DFT results

| crystal | symmetry | case | method | volume [Å³ per atom] | experiment |
|---|---|---|---|---|---|
| Ru4IrCoSi2 | P-4m2, tetragonal | - | PBEsol | 13.0 | - |
| Ga3Al2P4Sb | Imm2, orthorhombic | +4.5% (001) biaxial strain | GFN1-xTB (tight binding) | 23.7 | - |
| Hf3VFe4 | P4/mmm | - | WC | 14.2 | - |
| TiPt8 | I4/mmm, tetragonal | -1% [001] uniaxial strain | PBEsol | 14.9 | unstrained TiPt8 (I4/mmm): volume 14.96 Å³/atom (diffraction) |
| manganese aluminum | P4/mmm, tetragonal | -1.5% [110] uniaxial strain | PET-OMat-S (machine-learned potential) | 13.2 | - |
| SbS3 | P-1 | - | rVV10 | 27.2 | - |
| Sc4PtAu2Ga | R-3m, rhombohedral | - | PET-OMat-S (machine-learned potential) | 19.2 | - |
| Co2PtNi | Amm2, orthorhombic | -4.5% (100) biaxial strain | EAM (force field) | 11.0 | - |
| SmSb2O4Cl | P4/mmm | - | PBEsol | 15.6 | - |
| YPd5S | P4/mmm | - | r2SCAN | 16.6 | - |
| TaRu4Al3 | P4/mmm, tetragonal | - | LAK | 14.3 | - |
| MgPd5 | R32, rhombohedral | - | EAM (force field) | 15.6 | - |